First-principles data

r2SCAN predicts that a neutral germanium-on-zirconium antisite (site 2 of 2) in Zr$_{2}$SiGeO$_{8}$ [C2] (relative to the pure elements, supercell of 24 atoms) has a formation energy of 8.21 eV.
PBE+D3(BJ) gives Bi substituting for W (next to 6 Se) in W2SSe3 [P3m1] (25% Bi) a unit cell dimension a of 3.281 Å, a lattice parameter c of 13.20 Å, a mean dopant–neighbour distance over the 6 closest atoms of 2.974 Å and a per-atom volume change ΔV/V$_{0}$ of 6.707 %.
optB86b-vdW gives a neutral silicon vacancy in Mo$_{2}$SiGe$_{3}$ [Pmc2$_{1}$] (relative to the pure elements, supercell of 24 atoms) (remark: doubtful: it includes the strain energy of another functional's geometry) a formation energy of 2.72 eV.
PBE+D3(BJ) predicts that a bromine-on-selenium substitution (site 3 of 4) in VSSe [P3m1] (25% Br-doped) has a DOS near E$_{F}$ (about ±0.4 eV) of 0.436 states/eV per atom, a DOS spin polarization near E$_{F}$ of -18.77 %, a net spin magnetisation per cell of 2.422 μ_B and a highest spin moment of any atom of 0.775 μ_B.
PBE predicts that the (001) surface of gamma-TiCu [P4/nmm] (17.5 Å film) (remark: doubtful: it includes the strain energy of another functional's geometry) has a γ$_{surf}$ of 2.50 J/m².
rev-vdW-DF2 predicts that a nanosheet of gray arsenic [R-3m] (2 monolayers) has a conduction band minimum below the vacuum level of 4.34 eV.
PBE0@PBE gives Ga$_{2}$AlAs$_{3}$(010) [Imm2] (film 12.2 angstroms in thickness) a conduction band minimum below the vacuum level of 3.55 eV.
vdW-DF-cx predicts that a (11-20) slab of molybdenum mononitride (MoN) [P6$_{3}$/mmc] (film 5.7 angstroms in thickness) has a work function φ of 4.13 eV. Experimentally, MoN (phase not stated) has a work function of 5.33 eV (capacitor top electrode material).
optB88-vdW predicts that a nanosheet of niobium diselenide (NbSe$_{2}$) [P6$_{3}$/mmc] (3 monolayers) has a work function φ of 5.81 eV. As measured, NbSe2 (P63/mmc) has a work function of 5.9 eV.
PBEsol predicts that a sheet of 1T-NbS2 [P-3m1] (3 layers) has a DOS near E$_{F}$ (about ±0.2 eV) of 0.573 states/eV per atom.
PBEsol predicts that O incorporated on the N sublattice (O_N) in CMoN2Ti2 [P-6m2, hexagonal] (sublattice concentration 1/8) has a DOS near E$_{F}$ (about ±0.4 eV) of 0.587 states/eV per atom.
PBE predicts that Al$_{2}$GaP$_{2}$As(010) [Imm2] (film 3.9 angstroms in thickness) has a ⟨d$_{NN}$⟩ of 2.329 Å, a separation of the film's two opposite outermost atomic planes of 3.186 Å and a separation of the closest pair of atoms of 2.297 Å.
LDA+SOC gives δ′-niobium mononitride [P6$_{3}$/mmc] a DOS near E$_{F}$ (about ±0.2 eV) of 0.209 states/eV per atom and an average Fermi velocity of 4.526 10⁵ m/s.
PBEsol gives titanium aluminide (TiAl) [P-6m2] a volume per atom of 16.2 Å3/atom.
WC gives a neutral Si vacancy (10-fold site) in CoNiSi4 [R-3m] (24-atom cell, from the pure elements) (remark: doubtful: it includes the strain energy of another functional's geometry) a formation energy of 2.44 eV.
HSE06@PBE gives a nanosheet of 3R-tungsten disulphide (2 monolayers) (remark: doubtful) a conduction band minimum below the vacuum level of 3.51 eV.
LDA predicts that the (001) surface of alpha-cristobalite SiO2 [P41212] (5.3 Å film) has a VBM depth below vacuum of 8.25 eV. As measured, SiO2 (amorphous) has an ionisation energy of 9.4 eV.
HSE06@PBE gives InAl$_{3}$N$_{4}$(11-20) [P3m1] (film 4.8 angstroms in thickness) a conduction band minimum below the vacuum level of 3.81 eV.
PBE gives the (001) surface of Ti [Fm-3m] (10.3 Å film) a work function φ of 3.98 eV. As measured, Ti (P63/mmc) has a work function of 4.33 eV (clean surface in vacuum).
r2SCAN gives WTeO$_{6}$(10-10) [R-3] (film 7.3 angstroms in thickness) (remark: doubtful: it includes the strain energy of another functional's geometry) a γ$_{surf}$ of 1.03 J/m².
RPBE+D3 gives Al$_{3}$Ag(111) [Pm-3m] (film 18.8 angstroms in thickness) (remark: doubtful: it includes the strain energy of another functional's geometry) a γ$_{surf}$ of 0.92 J/m².
PBEsol predicts that the (110) surface of C [Fd-3m] (20.1 Å film, hydrogen-capped) has a conduction band minimum below the vacuum level of 0.95 eV.
PBEsol+D3 gives a nanosheet of indium monoselenide (InSe) [R3m] (3 monolayers) a hole conductivity effective mass (directional harmonic mean) of 1.464 m₀.
PBE predicts that a neutral O vacancy (3-fold site) in monoclinic HfO2 [P21/c] (24-atom cell) has a computed max. energy gap near E$_{F}$ of 2.854 eV and a computed occupied-unoccupied gap of 1.009 eV. In experiments on undoped HfO2 (P21/c), the band gap is 5.9 eV.